According to MACE-MPA-0+D3(BJ) (machine-learned potential), Bi3AsS6 (space group R3m) has a min. optical phonon freq. at Γ (imag. as negative) of -26.11 cm^-1.

At the r2SCAN meta-GGA level, Mn4ZnGa3Ge4 (space group Amm2) shows a net magnetic moment μ of 1.1 μ_B/atom.

According to MACE-MPA-0 (machine-learned potential), gamma-FeSi2 (-0.5% biaxial strain parallel to (111)) has a min. optical phonon freq. at Γ (imag. as negative) of 264.7 cm^-1.

According to SOGGA, CaZrIr2 (space group P4/mmm) (-4.5% biaxial strain in (001), no Poisson relaxation) has a theoretical band gap of 0.0 eV.

At the HSE06 hybrid DFT level, Co4Ga3Ge (space group P4/mmm) (-0.5% [110] uniaxial strain) shows a density of electronic states g(E) within roughly 0.2 eV on either side of the Fermi level of 0.316 states/eV per atom, a spin polarization P close to the Fermi level of -16.36 % and a largest local spin magnetic moment μ_spin of 1.077 μ_B.

At the WC level, TiAl3 (space group Pmmm) (remark: doubtful) shows a mean carrier speed at the Fermi energy of 3.773 10⁵ m/s.

According to HSE06 hybrid DFT, ordered Sr0.5Ca0.5S (space group P4/mmm) (+1.5% biaxial strain parallel to (001)) has a theoretical band gap of 3.4 eV.

At the HSE06 hybrid DFT level, PtPdIn (space group C2/m) shows a bulk modulus of 165 GPa.

At the HISS level, CV2 (space group P-3m1) (+1.2% uniaxial strain along [11-20]) (remark: doubtful: the cells may differ in a second way, such as a distortion that only some of them made, so their differences needn't come from the stated change; without LO-TO splitting) shows an ω_max(Γ) of 756 cm^-1.

According to r²SCAN+D3(BJ), α-Bi2Se3 has a volume of 29 A^3/atom. Experimentally, it has a volume of 28.38 Å³/atom (diffraction).

At the MACE-MPA-0 (machine-learned potential) level, Ni4In7Sn (space group P-43m) shows a v_t (polycrystal) of 2.132 km/s and a θ_D from the mean sound velocity of 259.6 K.

At the r²SCAN+rVV10 level, Ba2GaO3Cl (space group P4/nmm) shows a theoretical smallest direct gap of 2.820 eV.